Computed values

When Ga substituting for Pb in rock-salt PbSe (space group Fm-3m) (1 in 16) is calculated with DFT (LDA) (remark: doubtful), the total magnetization of the cell is 0.265 Bohr magnetons and the maximum atom-resolved spin moment is 0.058 Bohr magnetons.
In experiments on YTaO4 (P2/c), the volume is 12.25 Å³/atom (diffraction). When M'-YTaO4 (space group P2/c) is calculated with PET-MAD-S 1.6 (machine-learned potential), the volume is 12.3 Å³ per atom.
We ran vdW-DF2 on AuCu2Al (space group Pmmm) (remark: doubtful: it relaxed to a cell whose proportions differ from the given one's by over 8%) and found that its lowest optical phonon frequency at Γ (imaginary shown as negative) is 106.3 cm-1.
We ran MACE-MPA-0 (machine-learned potential) on the LuNbO4 (001) surface (space group P2/c) (7.8 Å slab) and found that its surface energy σ is 0.90 J/m².
When Zr_Hf (site 1 of 3) in Hf5NbC2N4 (space group P-3m1) (Zr doping level: 20%) is calculated with revPBE, the density of states N(E) averaged over approximately E_F ± 0.4 eV is 0.296 states/eV per atom.
When Sn (I4/mmm) is measured, the volume is 29.51 Å³/atom (diffraction). When bct Sn (space group I4/mmm) is calculated with DFT-PBE, the volume is 28.0 Å³ per atom.
When the CoPtGeSi (100) surface (space group P2_1) (4.8 Å slab) is calculated with DFT-r2SCAN (remark: doubtful: it includes the strain energy of another functional's geometry), the surface energy σ is 0.79 J/m².
When an atomically thin sheet of SnSSe is calculated with HSEsol, the electron affinity is 5.20 eV.
When the PdNiSi2 (100) surface (space group Pmn2_1) (5.1 Å slab) is calculated with DFT-r2SCAN, the vacuum work function is 4.56 eV.
When Y_Lu in NaCl-type LuS (1 of 16 replaced) is calculated with DFT-PBEsol, the cell length a is 5.318 angstrom, the ⟨d⟩ from the doped site to its 6 NNs is 2.694 angstrom and the volume change per atom is 0.598 %.
When NaSbSSe (space group R3m) is calculated with DFT-PBE, the stiffness matrix element C33 is 56.13 GPa, the stiffness matrix element C44 is 21.02 GPa, the VRH Poisson's ratio is 0.255, the longitudinal wave speed c_L in a polycrystal is 4.051 km s⁻¹, the polycrystalline shear wave velocity is 2.323 km s⁻¹ and the Debye temperature from elastic constants is 263.4 K.
We ran DFT-r2SCAN on AuCuSn2 (space group R3) and found that its density of states N(E) averaged over approximately E_F ± 0.4 eV is 0.330 states/eV per atom.